crystal, space group, system, functional, remark, calculated band gap [eV], measured
Zr2PdAu, P4/mmm, -, PBEsol+DMFT, -, 0.00, -
TiNb2Ga intermetallic, "P4_2/mmc, no. 131", with the lattice vectors of TiNb2Sn, HSEsol, -, 0.00, -
SnHg2ZnTe4 (tin mercury zinc telluride), "P3m1, no. 156", -, DFT (PBEsol), doubtful: the gap is so narrow that the bands may be crossed or inverted, 0.07, -
GaBP2, Cm, -, WC, -, 0.52, -
Rb2NaHgF6 (rubidium sodium mercury fluoride), "Fm-3m, no. 225", with the lattice vectors of Rb2NaZnF6, r2SCAN+SOC, -, 0.00, -
YPtSb (yttrium platinum antimonide), "F-43m, no. 216", -1.5% uniaxial deformation along [111], HSE06 hybrid DFT, -, 0.75, unstrained YPtSb (F-43m): band gap = 0.16 eV (high-temperature resistivity)
Zn2Sc6O (zinc scandium oxide), "Fm-3m, no. 225", -, HSEsol, -, 0.00, -
BaMgAgGe2 (barium magnesium silver germanide), "I-4m2, no. 119", -, HISS+SOC, -, 0.00, -
CsCuSe, Cmcm, +1.2% uniaxial strain along [100], DFT (PBEsol), -, 1.47, -
AlAs3N3Sb, "Cm, no. 8", -, HSE06 hybrid DFT, doubtful: so small a gap may close between the k-points, 0.03, -
TiVGe (titanium vanadium germanide), "I4/mmm, no. 139", "under uniaxial strain of +1% in the [100] direction, other dimensions fixed", DFT-LDA, -, 0.00, -
K2ThBr6, P-31m, "+2% uniaxial strain along [11-20], other dimensions held", HSE06+D3(BJ), "doubtful: the k-points may have missed a band edge, or a crossing of bands", 5.56, -
Ti2Ge5C7, R3m, +1.2% biaxial strain in the (0001) plane, r2SCAN meta-GGA, -, 1.13, -
MgAgZn intermetallic, "I4mm, no. 107", -, HSE06 hybrid DFT, -, 0.00, -
Ti5Ta intermetallic, "P-62m, no. 189", -, HSEsol+SOC, -, 0.00, -
Co2HfSi2 (cobalt hafnium silicide), "I4/mmm, no. 139", +1% biaxial strain parallel to (110), HISS, -, 0.00, -
ZrSc intermetallic, "Pmma, no. 51", superlattice with a 1 + 1 repeat, HISS, -, 0.00, -
CsZn2 intermetallic, "Imma, no. 74", with the lattice vectors of CsHg2, r2SCAN meta-GGA, -, 0.00, -
SrP6 (strontium phosphide), "Fddd, no. 70", -, DFT-LDA, -, 0.00, -
MgZn2O3 (magnesium zinc oxide), "P3m1, no. 156", -, r2SCANh, -, 2.65, "MgZn2O3 (alloy, P63mc): band gap = 3.99 eV (film, optical transmission)"
MgHf2B6 (magnesium hafnium boride), "P6/mmm, no. 191", -, DFT-LDA, -, 0.00, -
AuCs5OSSe, "P4mm, no. 99", -, DFT-LDA, -, 1.86, -
SrPtAuIn intermetallic, "R3m, no. 160", -, r2SCAN meta-GGA, -, 0.00, -
Sc2FeRuIn2, Amm2, +1.2% uniaxial strain along [100], r2SCAN+rVV10, -, 0.25, -